Simulation summary

Formula & Space group & System & Theory & Remark & Computed lowest direct band-gap energy E_dir [eV] & expt. \\
\hline
3R-WS2 & R3m & sheet, 2 layers & HSEsol & - & 2.249 & bulk WS2 (3R, R3m): smallest direct gap = 2.06 eV (77 K, A exciton transition energy, exciton binding not added) \\
ordered Rb0.5K0.5C & Pnma, no. 62 & (010) slab, film thickness 5.7 Å & HSE & - & 3.356 & - \\
Cd3HgTe4 & P3m1 & (11-20) surface, 9.2 Å film & HISS & - & 2.362 & Cd0.75Hg0.25Te (alloy, F-43m): optical gap = 1.15 eV (film, electrodeposited as x = 0.72, annealed at 300 C with Hg loss, optical absorption) \\
AgAsO3 & R-3, no. 148 & (10-11) slab, film thickness 12.4 Å & HSE & - & 2.510 & - \\
RuOsTe4 & P2/m & (110) surface, 9.6 Å film & SG4 & - & 0.159 & - \\
ordered AlP0.5As0.5 & I-42d, no. 122 & (110) slab, film thickness 9.8 Å & HISS & - & 2.202 & - \\
LaAlWO6 & P312, no. 149 & (11-20) slab, film thickness 5.1 Å & HISS+SOC & - & 5.338 & - \\
rutile-type silicon(IV) oxide & - & - & HSE & - & 7.771 & optical gap = 8.75 eV (single crystal, 290 K, optical absorption threshold) \\
Cd2ZnS2Te & P3m1, no. 156 & (11-20) slab, film thickness 6.2 Å & HSE & - & 2.426 & - \\
Yb2OS2 & P21/c, no. 14 & - & HSE & 4f levels left out & 3.815 & - \\
MgCd2SSe2 & Immm, no. 71 & (001) slab, film thickness 11.7 Å & HSE & - & 1.085 & - \\
MgPb4S2Se3 & R3m, no. 160 & - & GGA-PBEsol & doubtful: the gap is so narrow that the bands may be crossed or inverted & 0.334 & - \\